First-principles data

r2SCAN+rVV10 predicts that O6 Sb1 Ti2 Tl1 (R3) has a bulk modulus K of 39 GPa.
r2SCAN+rVV10 gives Ac2 Ge1 Se3 Th1 (Cc) a bulk modulus K of 69 GPa.
DFT-r2SCAN predicts that B2 Ce1 Os2 (Fddd) (no spin) has a bulk modulus K of 211 GPa.
DFT-PBE gives Co1 Ir1 O4 (P4̄2₁m) a bulk modulus K of 243 GPa.
DFT-r2SCAN gives LaNiZn4 (P-6m2) a bulk modulus K of 92 GPa.
r2SCAN+rVV10 predicts that tetragonal CsAuCl₃ perovskite has a bulk modulus K of 20 GPa.
DFT-r2SCAN predicts that Ti4SnB2Te (P-6m2) (no spin) has a bulk modulus K of 124 GPa.
DFT-r2SCAN predicts that B1 Ba1 Cu1 O5 Tb1 (P4bm) has a bulk modulus K of 121 GPa.
DFT-r2SCAN gives B2 Mn1 V2 (P4/mbm) a bulk modulus K of 297 GPa.
r2SCAN+rVV10 gives Cs1 S3 Ta1 (Pnma) a bulk modulus K of 17 GPa.
DFT-r2SCAN gives Ba2Sc2O5 (Pbam) a bulk modulus K of 108 GPa.
DFT-r2SCAN gives ordered W₀.₇₅Mo₀.₂₅O₂ (P1) (no spin) a bulk modulus K of 269 GPa.
DFT-r2SCAN gives Gd2 Si3 Zn1 (P6₃/mmc) a bulk modulus K of 90 GPa.
DFT-r2SCAN predicts that lithium hexafluoroplatinate(IV) (P4₂/mnm) has a bulk modulus K of 57 GPa.
DFT-r2SCAN gives Ga1 Li1 Ni2 (Fm3̄m) a bulk modulus K of 136 GPa.
DFT-r2SCAN predicts that Be2 Co1 W2 (Immm) has a bulk modulus K of 268 GPa.
DFT-r2SCAN predicts that Fe2P-type CoNiP has a bulk modulus K of 237 GPa.
DFT-PBE predicts that TmPt2 (Fd-3m) has a bulk modulus K of 169 GPa.
DFT-r2SCAN predicts that sodium metabismuthate (Pnma) has a bulk modulus K of 104 GPa.
DFT-PBE gives BaP2N4 (P-31m) a bulk modulus K of 111 GPa.
DFT-r2SCAN predicts that vanadium disilicide (Fddd) has a bulk modulus K of 184 GPa. As measured, VSi2 (P6222) has a bulk modulus of 167.2 GPa (single crystal, Hill average of measured single-crystal elastic constants).
DFT-r2SCAN gives C3 Re2 W2 (R3̄m) a bulk modulus K of 409 GPa.
r2SCAN+rVV10 predicts that sodium aluminum tetrafluoride (Cmcm) has a bulk modulus K of 77 GPa.
r2SCAN+U gives F6 Fe1 Li1 Mn1 (P321) a bulk modulus K of 70 GPa.
DFT-r2SCAN predicts that ScCo3B2 (P6/mmm) (no spin) has a bulk modulus K of 239 GPa.
DFT-PBE predicts that B4 Na1 Nb1 (P6/mmm) has a bulk modulus K of 140 GPa.
DFT-PBE predicts that Pt5 Sn1 (P3̄m1) has a bulk modulus K of 214 GPa.
DFT-r2SCAN gives C1 Ga1 Mn3 (Pm3̄m) a bulk modulus K of 115 GPa.
DFT-r2SCAN predicts that chromium(III) vanadate-III has a bulk modulus K of 109 GPa. As measured, it has a bulk modulus of 63 GPa (orthorhombic CrVO4-type (phase III), 300 K, high-pressure powder XRD).
r2SCAN+U gives Al2 Be1 Mn1 O6 (P1̄) a bulk modulus K of 228 GPa.
DFT-r2SCAN gives matlockite-type europium(II) fluoride bromide a bulk modulus K of 45 GPa.
DFT-r2SCAN gives O6 Re1 Ru1 (R3̄) a bulk modulus K of 44 GPa.